Computed values

[PBE] TaW2BP2 (space group Amm2): E_form = -0.53 eV atom⁻¹
[r2SCAN] Sr2Ta3O9 (space group P4/mbm): calculated density = 7.58 g/cc, decomposition energy ΔEd (compound minus competing phases) = 26 meV atom⁻¹, cohesive energy (E_coh) = 7.03 eV atom⁻¹, D(EF) = 0.24 per eV per atom
[HSE06] lanthanum phosphate (space group I4_1/amd): calculated Eg = 7.29 eV [experiment: LaPO4 (P21/c): band gap 8.7 eV]
[r2SCAN] LaRh6Si4 (space group P-6m2): total magnetic moment per atom = 0.00 μB per atom
[the RPA on formation and cohesion (on PBEsol's orbitals)] PdIn (space group P2_13): RPA cohesive energy = 3.55 eV atom⁻¹
[HSE06] CsTlHfO3 (space group I4mm): total magnetic moment per atom = 0.00 μB per atom
[r2SCAN+rVV10] Rb2AuP (space group Cmcm): calculated density = 5.47 g/cc, decomposition energy ΔEd (compound minus competing phases) = -56 meV atom⁻¹, cohesive energy (E_coh) = 2.81 eV atom⁻¹
[r2SCAN] KICl (space group I4/mmm): E_form = -1.47 eV atom⁻¹
[r2SCAN+U] Cr2RhO4 (space group Fd-3m): E_form = -1.75 eV atom⁻¹
[r2SCAN+U] LiMo2O4 (space group P4_122): total magnetic moment per atom = 0.00 μB per atom
[r2SCAN] Na3La2(BO3)3 (space group Amm2): calculated density = 4.09 g/cc, decomposition energy ΔEd (compound minus competing phases) = -2 meV atom⁻¹, cohesive energy (E_coh) = 6.11 eV atom⁻¹
[r2SCAN] Li3Al2H8(BH4) (space group P2_1): total magnetic moment per atom = 0.00 μB per atom
[PBEsol, at 300 K with vibrations] La4ThP3S2 (space group I4/mmm): mean atomic volume at T = 300 K from the PBEsol functional with lattice vibrations = 25.49 Å³ per atom
[HSEsol] B1 rubidium iodide: calculated lowest direct bandgap = 4.79 eV, calculated Eg (with SOC) = 4.45 eV, calculated density = 3.62 g/cc, decomposition energy ΔEd (compound minus competing phases) = -277 meV atom⁻¹ [experiment: band gap 6.1 eV (rocksalt), band gap 6.1 eV (rocksalt), density 3.55 g/cm³ (cubic, 298 K)]
[r2SCAN+rVV10] Cs2RuCl7 (space group Fm-3m) (remark: the magnetic order is undecided): total magnetic moment per atom = 0.30 μB per atom
[DD-r2SCANH with spin-orbit coupling] LiLuO2 (space group R-3m): DD-r2SCANH minimum direct gap minus fundamental gap = 0.41 eV
[HSE06] O3-sodium chromite: calculated Eg = 4.92 eV
[r2SCAN, harmonic] ZrTiB4 (space group P6/mmm): lowest zone-center optical phonon frequency from r2SCAN (imaginary modes shown as negative) = 249 cm^-1, highest q = 0 phonon frequency from the analytic part of the r2SCAN dynamical matrix = 840 cm^-1, minimum r2SCAN phonon frequency at cell-doubling zone-boundary points (negative if imaginary) = 143 cm^-1, max. imag. phonon freq. (r2SCAN, listed as negative, 0 if none) = 0 cm^-1, highest lattice vibrational frequency from the r2SCAN meta-GGA = 848 cm^-1, mode-averaged phonon frequency ω_avg from the r2SCAN meta-GGA = 518 cm^-1
[PBE] full-Heusler Fe2TiSi, compare: mixture: DFT-PBE atomic volume = 11.51 Å³ per atom, PBE formation energy = -0.694 eV atom⁻¹
[r2SCAN] Ca2SiP4 (space group I-42d): atomic volume = 22.3 Å³ per atom
[G0W0 with spin-orbit coupling] barium antimonate (space group P-31m): calculated Eg = 5.65 eV
[r2SCAN+rVV10] Ca2AsBr (space group R-3m): calculated density = 3.51 g/cc, decomposition energy ΔEd (compound minus competing phases) = 10 meV atom⁻¹, cohesive energy (E_coh) = 4.05 eV atom⁻¹
[r2SCAN+rVV10] W2ReTe3 (space group Pm): E_form = -0.08 eV atom⁻¹
[r2SCAN+U] Li3NiSbO5 (space group P-1): calculated density = 4.98 g/cc, decomposition energy ΔEd (compound minus competing phases) = 8 meV atom⁻¹